| compound | space group | system | functional | remark | result | measured |
|---|---|---|---|---|---|---|
| Ga$_4$GeO$_4$ | #82 | - | SCAN+rVV10 | - | hole effective mass m$_h$* harmonically averaged over directions 2.180 m_e | - |
| Hf$_3$NbCN$_3$ | #107 | - | TPSS | doubtful: it includes the strain energy of another functional's geometry | formation enthalpy -1.51 eV per atom | - |
| CdIn$_4$P$_4$Se | #160 | +2.4% shear, axes [1$\bar{1}$00] and [11$\bar{2}$0] | HSE06 hybrid DFT | - | nearest-neighbor distance averaged over all atoms 2.548 Å; minimum distance from P to its nearest neighbors 2.516 Å; maximum distance from P to its first-shell neighbors 2.577 Å | - |
| CuC2NH2I | P-1 | - | DD-RSH-CAM | - | theoretical energy gap 3.26 eV | - |
| Hf$_4$Ga$_2$CN | #164 | in the unit cell of Ti$_4$Ga$_2$CN | GGA-PBEsol | - | intrinsic resistivity at 300 K 17.5 μΩ·cm | - |
| Na6AsPS8 | Pm | - | GGA-PBEsol | doubtful | hole effective mass m$_h$* harmonically averaged over directions 4.088 m_e | - |
| Sc$_2$TiZn | #123 | - | MACE-MPA-0 (machine-learned potential) | - | bulk modulus B$_0$ 75 GPa | - |
| FeGeN2 | P63/mmc | - | r2SCAN meta-GGA | - | formation enthalpy 0.30 eV per atom | - |
| Cu2ZnSiS2Se2 | Fmm2 | -1% biaxial strain in the (001) plane | r2SCAN meta-GGA | - | mean atomic volume 19.3 Å3/atom | - |
| ZrCu$_2$ | #11 | in the unit cell of ZrGe$_2$ | HSE06 hybrid DFT | - | wavenumber of the lowest-lying optical phonon at the Brillouin zone centre (negative if imaginary) -45.63 cm-1 | - |
| LuGaTe$_3$ | #36 | - | HSE06+D3(BJ) | - | formation enthalpy -0.94 eV per atom | - |
| LaHg$_3$Al | #107 | in the unit cell of LaZn$_3$Al | DFT-LDA | - | DOS near E$_F$ (about ±0.2 eV) 0.350 states/eV per atom | - |
| LaAuSn | #194 | - | GGA-PBEsol | - | mean atomic volume 25.8 Å3/atom | - |
| CsLiPtF$_6$ | #149 | - | SOGGA | without LO-TO splitting | highest phonon wavenumber at q = 0 (without LO–TO splitting) 586 cm-1 | - |
| PdAuIn$_2$ | #164 | - | r2SCAN meta-GGA | - | mean atomic volume 21.2 Å3/atom | - |
| Ga$_3$Al$_4$As$_7$ | #160 | - | PET-MAD-S 1.6+D3(BJ) (machine-learned potential) | without LO-TO splitting | highest phonon wavenumber at q = 0 (without LO–TO splitting) 390 cm-1 | - |
| ZrVC | #12 | - | r²SCAN+SOC | - | DOS near E$_F$ (about ±0.2 eV) 0.646 states/eV per atom | - |
| LiH$_2$I | #59 | - | BEEF-vdW | - | electron band mass 0.41 m_e | - |
| Ni2Al3 | I4/mmm | - | DFT-LDA | - | DOS near E$_F$ (about ±0.4 eV) 0.273 states/eV per atom | - |
| ordered Hg$_{0.125}$Zn$_{0.875}$Te | #156 | - | PBEsol+U | - | hole effective mass m$_h$* harmonically averaged over directions 0.231 m_e | - |
| Pd$_4$AgAl$_5$ | #123 | - | PET-OMat-S (machine-learned potential) | - | elastic stiffness coefficient c$_{44}$ 67.42 GPa; Poisson's ratio (Hill) 0.357; longitudinal sound velocity v$_l$ (polycrystalline) 5.029 km s⁻¹; isotropic aggregate V$_S$ 2.369 km s⁻¹; Debye temperature Θ$_D$ from the average sound velocity 322.2 K | - |
| Ga$_4$NP$_2$Sb | #156 | +1% uniaxial deformation along [1$\bar{1}$00] | r2SCAN meta-GGA | - | DOS near E$_F$ (about ±0.2 eV) 0.090 states/eV per atom; ΔE vs. the undeformed cell 0.349 meV per atom; longitudinal stress in uniaxial tension (+) or compression (−) 0.670 GPa | - |
| ordered YIn$_{0.5}$Al$_{0.5}$N$_2$ | #156 | - | PET-OMAD-S (machine-learned potential) | - | bulk modulus B$_0$ 124 GPa | - |
| Ti$_3$ZnC | #221 | - | HSE06 hybrid DFT | - | formation enthalpy -0.58 eV per atom | - |
| MgZrO3 | R3c | - | LAK | - | theoretical energy gap 5.46 eV | - |
| Ba3La4S9 | R3 | - | SevenNet-l3i5 (machine-learned potential) | - | elastic stiffness coefficient c$_{44}$ 16.40 GPa; Poisson's ratio (Hill) 0.353; longitudinal sound velocity v$_l$ (polycrystalline) 4.064 km s⁻¹; isotropic aggregate V$_S$ 1.939 km s⁻¹; Debye temperature Θ$_D$ from the average sound velocity 203.4 K | - |
| WAl | #227 | - | GGA-PBEsol | - | intrinsic resistivity at 300 K 26.1 μΩ·cm | - |
| Sn$_2$Si$_4$GeC | #35 | - | MS2 | doubtful: it includes the strain energy of another functional's geometry | E$_{mix}$ (ref. Sn$_2$Si$_5$C and Sn$_2$Ge$_5$C, both Cmm2) -8.094 meV per atom | - |
| La$_2$GeMoO$_8$ | #82 | +1.6% isotropic strain within the (001) plane | revM06 | - | theoretical energy gap 6.05 eV | - |
| ordered CdGeAs$_{0.5}$P$_{1.5}$ | #5 | +2% uniaxial deformation along [100] | r²SCAN+rVV10 | - | ΔE vs. the undeformed cell 2.211 meV per atom; longitudinal stress in uniaxial tension (+) or compression (−) 1.571 GPa | - |
| Mg2BeCd3Te6 | P3m1 | - | r2SCAN meta-GGA | - | wavenumber of the lowest-lying optical phonon at the Brillouin zone centre (negative if imaginary) 20.47 cm-1; lattice thermal conductivity perpendicular to the c axis at 300 K 2.800 W/m-K | - |
| C54-titanium disilicide | - | +1.2% uniaxial deformation along [100] | AM05 | - | mean atomic volume 13.9 Å3/atom | unstrained TiSi2 (Fddd): volume 14.14 Å³/atom (diffraction) |